{"formula": "HCdSeCl", "sg": "P6₃mc", "xc": "DFT-PBE", "calculated electronic band gap [eV]": 1.69}
{"formula": "Fe", "sg": "I4/mmm", "case": "-1.2% uniaxial strain along [001]", "xc": "EAM (force field)", "remark": "doubtful", "E_strain [meV atom⁻¹]": 0.258, "σ (uniaxial, tension positive) [GPa]": -0.560}
{"formula": "ordered Cd₀.₇₅Zn₀.₂₅O", "sg": "Imm2", "xc": "MACE-MPA-0 (machine-learned potential)", "average volume per atom [Å^3/atom]": 15.0}
{"formula": "In₂GaPSb₂", "sg": "I4̄m2", "case": "+1% uniaxial strain along [001]", "xc": "PET-OMAD-S (machine-learned potential)", "wavenumber of the lowest-lying optical phonon at the Brillouin zone centre (negative if imaginary) [cm-1]": 45.92}
{"formula": "GaBP₂", "sg": "P3m1", "xc": "DFT-r2SCAN", "lattice constant a [angstrom]": 3.506, "unit cell dimension c [angstrom]": 5.920, "theoretical density [g/cc]": 3.753, "average distance from each atom to its closest neighbor [angstrom]": 2.082}
{"formula": "Cr3Si-type Ta₃Si", "xc": "BLYP", "density of states N(E) averaged over approximately E_F ± 0.2 eV [states/eV per atom]": 1.181}
{"formula": "Sn₂TeO₅", "sg": "C2/c", "xc": "SevenNet-0 (machine-learned potential)", "E_f [eV atom⁻¹]": -1.17}
{"formula": "cubic Rb₂MnF₆", "xc": "LDA+U", "max. atomic spin moment m_s [Bohr magnetons]": 2.899}
{"formula": "Sc5Al2N7", "sg": "R-3m", "xc": "PET-OMat-S (machine-learned potential)", "wavenumber of the lowest-lying optical phonon at the Brillouin zone centre (negative if imaginary) [cm-1]": 95.27}
{"formula": "2H-CuInO2", "sg": "P63/mmc", "case": "-3% biaxial strain in the (0001) plane, other dimensions held", "xc": "HSEsol", "calculated smallest direct gap [eV]": 2.845}
{"formula": "InGaAlN₃", "sg": "P3m1", "case": "-1.5% biaxial strain in the (0001) plane", "xc": "MACE-MPA-0 (machine-learned potential)", "E_strain [meV atom⁻¹]": 6.520, "average in-plane stress (tensile positive) [GPa]": -5.673}
{"formula": "InGaZnO₄", "sg": "R3m", "case": "-1% biaxial strain in the (0001) plane", "xc": "DFT-PBEsol", "relative change in the (0001) interplanar spacing [%]": 0.959}
{"formula": "rutile WO₂", "case": "-3% biaxial strain in the (110) plane", "xc": "optB88-vdW", "density of states N(E) averaged over approximately E_F ± 0.2 eV [states/eV per atom]": 0.212}
{"formula": "MnZn", "sg": "Pm-3m", "case": "+2% biaxial strain in the (110) plane", "experimental value": "unstrained Mn0.50Zn0.50 (alloy, β1, CsCl type, Pm-3m): ordered moment 3.4 μB (for Mn, canted, total Mn moment, neutron diffraction)", "xc": "DFT-PBE", "density of states N(E) averaged over approximately E_F ± 0.2 eV [states/eV per atom]": 0.508, "mean carrier speed at the Fermi energy [10⁵ m/s]": 2.902, "spin polarization near E_F [%]": -34.36, "max. atomic spin moment m_s [Bohr magnetons]": 2.779}
{"formula": "PbNbCSn", "sg": "P3m1", "xc": "DFT-PBE", "density of states N(E) averaged over approximately E_F ± 0.2 eV [states/eV per atom]": 0.639}
{"formula": "BAs", "sg": "P6₃/mmc", "case": "-1.5% biaxial strain in the (0001) plane", "xc": "r2SCAN+rVV10", "wavenumber of the lowest-lying optical phonon at the Brillouin zone centre (negative if imaginary) [cm-1]": 27.01}
{"formula": "SnHf₃O₈", "sg": "P3m1", "case": "-2% biaxial strain in the (10-10) plane", "xc": "MACE-MPA-0+D3(BJ) (machine-learned potential)", "E_strain [meV atom⁻¹]": -1.695, "average in-plane stress (tensile positive) [GPa]": -0.456}
{"formula": "Ti₂Fe₄SnC", "sg": "P4/mmm", "xc": "DFT-PBE", "remark": "without LO-TO splitting", "ω_max(Γ) [cm-1]": 346}
{"formula": "HfFeCo₃Ni₃", "sg": "P4mm", "xc": "DFT-PBE", "average volume per atom [Å^3/atom]": 12.1}
{"formula": "ordered Ge₀.₅Sn₀.₅Cl₂", "case": "atomically thin sheet", "xc": "HSE03", "calculated electronic band gap [eV]": 3.07}
{"formula": "SiO₂", "sg": "I4₁/amd", "experimental value": "SiO2 (P3221): volume 12.54 Å³/atom (diffraction)", "xc": "BKS (force field)", "average volume per atom [Å^3/atom]": 8.2}
{"formula": "SrI₂", "sg": "Fm3̄m", "xc": "DFT-r2SCAN", "calculated smallest direct gap [eV]": 3.587}
{"formula": "CuSeS", "sg": "Pca2₁", "case": "+2% biaxial strain in the (001) plane", "xc": "WC", "density of states N(E) averaged over approximately E_F ± 0.4 eV [states/eV per atom]": 0.576, "E_strain [meV atom⁻¹]": 6.171, "average in-plane stress (tensile positive) [GPa]": 2.606}
{"formula": "Al2PAs", "sg": "R3m", "case": "+4.5% biaxial strain in the (0001) plane", "xc": "DFT (LDA)", "E_strain [meV atom⁻¹]": 44.44, "average in-plane stress (tensile positive) [GPa]": 6.997}
{"formula": "beta-WC", "case": "on the lattice of TaC", "xc": "r2SCAN+SOC", "density of states N(E) averaged over approximately E_F ± 0.2 eV [states/eV per atom]": 0.579}
{"formula": "Hf₃TiAl₂C₂", "sg": "P3m1", "case": "+0.75% biaxial strain in the (10-10) plane", "xc": "vdW-DF-C09", "density of states N(E) averaged over approximately E_F ± 0.2 eV [states/eV per atom]": 0.323}
{"formula": "Fe₂WMoO₈", "sg": "P2", "case": "+0.8% biaxial strain in the (010) plane", "xc": "DFT-PBE", "lattice constant a [angstrom]": 4.731, "cell length b [angstrom]": 5.671, "unit cell dimension c [angstrom]": 5.019, "theoretical density [g/cc]": 6.406, "average distance from each atom to its closest neighbor [angstrom]": 1.902, "minimum distance from O to its nearest neighbors [angstrom]": 1.816}
{"formula": "ScInGa₂O₆", "sg": "P3̄m1", "xc": "MACE-MPA-0+D3(BJ) (machine-learned potential)", "bulk modulus B_0 [GPa]": 173}
{"formula": "BaZrAl8", "sg": "C2/m", "case": "+2.4% uniaxial strain along [010]", "xc": "MACE-MPA-0 (machine-learned potential)", "E_strain [meV atom⁻¹]": 1.962, "σ (uniaxial, tension positive) [GPa]": 1.188}
{"formula": "InGa₅N₆", "sg": "Cm", "case": "+4.5% biaxial strain in the (001) plane, other dimensions held", "xc": "DFT-PBEsol", "E_strain [meV atom⁻¹]": 53.58, "average in-plane stress (tensile positive) [GPa]": 15.13}
{"formula": "Zr₃SiO₈", "sg": "C2/m", "xc": "DFT-PBEsol", "calculated smallest direct gap [eV]": 2.482}
{"formula": "MgO", "sg": "R3̄m", "experimental value": "MgO (Fm-3m): formation enthalpy -601.7 kJ/mol (298 K, coarse-crystalline)", "xc": "SevenNet-l3i5 (machine-learned potential)", "E_f [eV atom⁻¹]": -2.65}